DFT results

crystal; symmetry; case; theory; result; experiment
tetragonal Co₆NbTa; P4/mmm; -; SevenNet-0 (machine-learned potential); C44 81.14 GPa; -
rhombohedral NiRuSi₄; R3̄m; -; MACE-MPA-0 (machine-learned potential); C44 21.35 GPa; -
BaSrF2I2; R-3m; -; PET-MAD-S 1.6 (machine-learned potential); C44 1.65 GPa; -
hexagonal Al₃PAs₂; P6₃mc; -; PET-OMat-S+D3(BJ) (machine-learned potential); C44 34.43 GPa; -
PtS2; P-3m1; -; PBE+D3(BJ); C44 50.62 GPa; -
rhombohedral Pb₂NCl; R3̄m; -; PET-MAD-S 1.6 (machine-learned potential); "C44 24.70 GPa; Poisson's ratio (Voigt–Reuss–Hill average) 0.384; isotropic aggregate V_P 3.058 km/s; S-wave velocity of the polycrystalline material 1.329 km/s; Θ_D (elastic) 157.4 K"; -
tetragonal SnZrBa₂O₆; P4/mmm; -; rigid-ion Morse (force field); "C44 89.47 GPa; Poisson's ratio (Voigt–Reuss–Hill average) 0.252; isotropic aggregate V_P 6.691 km/s; S-wave velocity of the polycrystalline material 3.851 km/s; Θ_D (elastic) 523.0 K"; -
trigonal SnVS₄; P3̄m1; -; PBE+D3(BJ); "C44 13.54 GPa; largest on-site spin moment 1.017 μ_B"; -
tetragonal In₂Ti₃Zr₃C₂; P4̄m2; -; SevenNet-l3i5 (machine-learned potential); C44 40.41 GPa; -
tetragonal HfCdO₂Se; P4/mmm; -; PET-OMat-S (machine-learned potential); "C44 20.38 GPa; Poisson's ratio (Voigt–Reuss–Hill average) 0.284; isotropic aggregate V_P 4.764 km/s; S-wave velocity of the polycrystalline material 2.616 km/s; Θ_D (elastic) 329.3 K"; -
trigonal GaCu₂ScO₄; P3̄m1; -; MACE-MPA-0 (machine-learned potential); "C44 25.57 GPa; Poisson's ratio (Voigt–Reuss–Hill average) 0.344; isotropic aggregate V_P 6.120 km/s; S-wave velocity of the polycrystalline material 2.984 km/s; Θ_D (elastic) 431.0 K"; -
trigonal GaIn₂NSb₂; P3m1; -; PET-OMat-S (machine-learned potential); "C44 16.81 GPa; Poisson's ratio (Voigt–Reuss–Hill average) 0.335; isotropic aggregate V_P 3.457 km/s; S-wave velocity of the polycrystalline material 1.722 km/s; Θ_D (elastic) 191.9 K"; -
trigonal tellurium; P3₁21; -; PBE+SOC; "C44 26.97 GPa; Poisson's ratio (Voigt–Reuss–Hill average) 0.217; isotropic aggregate V_P 2.528 km/s; S-wave velocity of the polycrystalline material 1.520 km/s; Θ_D (elastic) 152.5 K"; C44 = 31.4 GPa (trigonal, adiabatic), Poisson's ratio = 0.33 (hexagonal), longitudinal speed of sound = 2610 m/s, transverse speed of sound = 1.41 km/s (polycrystal, 98% dense, ultrasonic pulse-echo), Debye temperature = 153 K (trigonal)
trigonal Nb₂TiN₃; P3̄m1; -; PET-OMat-S (machine-learned potential); "C44 160.8 GPa; Poisson's ratio (Voigt–Reuss–Hill average) 0.323; isotropic aggregate V_P 7.630 km/s; S-wave velocity of the polycrystalline material 3.905 km/s; Θ_D (elastic) 593.8 K"; -
tetragonal Cu₇Ag₂Ni₃; P4̄m2; -; PET-OMat-S (machine-learned potential); C44 73.12 GPa; -
trigonal Mg₂CaSb₂; P3̄m1; using the CaMg₂Bi₂ cell parameters; SevenNet-l3i5+D3(BJ) (machine-learned potential); "C44 17.98 GPa; Poisson's ratio (Voigt–Reuss–Hill average) 0.278; isotropic aggregate V_P 3.886 km/s; S-wave velocity of the polycrystalline material 2.155 km/s; Θ_D (elastic) 231.9 K"; unstrained Mg2CaSb2 (P-3m1): longitudinal speed of sound = 4.33 km/s (polycrystal), transverse speed of sound = 2.716 km/s (polycrystal)